- YPtCu (space group Pnma, No. 62): r²SCAN volume 18.6 Å³/atom
- rocksalt CaTe: r²SCAN+rVV10 volume 32.0 Å³/atom [expt.: volume = 31.93 Å³/atom (diffraction)]
- Li4BaAs2 (space group R-3m, No. 166): r²SCAN+rVV10 volume 20.4 Å³/atom
- K2GeTeO6 (space group Imma, No. 74): r²SCAN volume 13.3 Å³/atom